Calculated properties

PET-OMat-S (machine-learned potential) predicts that Co3PtNi2 [I4_1/amd] ((001) plane strained biaxially by +1.2%) has an elastic strain energy of 2.197 meV per atom and a mean in-plane normal stress in the tension-positive convention of 2.460 GPa.

GGA-PBEsol gives IrCo4Ag [P3m1] (remark: without LO-TO splitting) an ω_max(Γ) of 305 cm^-1.

WC predicts that Rb6OSe2 [P-3m1] (remark: doubtful: it includes the strain energy of another functional's geometry) has a formation energy of -1.2 eV per atom.

GGA-PBEsol gives CaZrPb2O6 [F-43m] a formation energy of -2.1 eV per atom.

r²SCAN predicts that A15 V3Au ((111) plane strained biaxially by +0.75%) has an atomic volume of 14 A^3/atom. Experimentally, unstrained V3Au (Pm-3m) has a volume of 15.57 Å³/atom (diffraction).

PBEsol+DMFT gives Mg8TiSi3Se16 [Pm] a highest long-lived on-site d-electron moment in the paramagnetic (PM) phase of 0.000 μ_B and a largest instantaneous d-shell magnetic moment of 1.442 μ_B.

vdW-DF-cx predicts that ordered NiMo0.75W0.25S4 [C2] has an average DOS within approximately ±0.4 eV of the Fermi level of 0.603 states/eV per atom.

LDA predicts that C8H7NO2 [P21] has a calculated E_gap of 2.5 eV.